Computed values

1. KAgBr6 [P-1, No. 2]: HSE06 hybrid DFT theoretical minimum direct band gap 2.05 eV, theoretical band-gap energy (incl. SOC) 2.00 eV
2. ordered Ba0.5Sr0.5CrO4 [R-3, No. 148]: HSE06 hybrid DFT theoretical minimum direct band gap 4.61 eV, theoretical band-gap energy (incl. SOC) 4.58 eV
3. Sr2EuOsO6 [P21/c, No. 14]: HSE06 hybrid DFT theoretical minimum direct band gap 2.10 eV
4. KCrHfS4 [P2/m, No. 10]: HSE06 hybrid DFT theoretical minimum direct band gap 2.22 eV, theoretical band-gap energy (incl. SOC) 2.19 eV
5. FeAsTe [P21/c]: HSE06 hybrid DFT theoretical minimum direct band gap 1.61 eV, theoretical band-gap energy (incl. SOC) 1.52 eV, theoretical SOC-corrected minimum direct gap 1.59 eV
6. Ni2In-type SrF2 [P63/mmc]: HSE06 hybrid DFT theoretical minimum direct band gap 8.29 eV, theoretical band-gap energy (incl. SOC) 8.29 eV
7. V3O4F2 [P-1]: HSE06 hybrid DFT theoretical minimum direct band gap 1.77 eV
8. BaCaAgF7 [P21/c]: HSE06 hybrid DFT theoretical minimum direct band gap 2.79 eV
9. ordered Cs0.5Rb1.5OsO4 [P-3m1, No. 164]: HSE06 hybrid DFT theoretical minimum direct band gap 2.55 eV
10. Na2Ga2O3 [C2/m]: HSE06 hybrid DFT theoretical minimum direct band gap 3.74 eV, theoretical band-gap energy (incl. SOC) 3.70 eV
11. TlSbP2S6 [P21, No. 4]: HSE06 hybrid DFT theoretical minimum direct band gap 2.68 eV, theoretical band-gap energy (incl. SOC) 2.55 eV, theoretical SOC-corrected minimum direct gap 2.61 eV; vs observed: band gap = 2.34 eV (powder, diffuse reflectance)
12. C10H4Ba2O9 [C2/c, No. 15]: r²SCAN+rVV10 theoretical minimum direct band gap 2.98 eV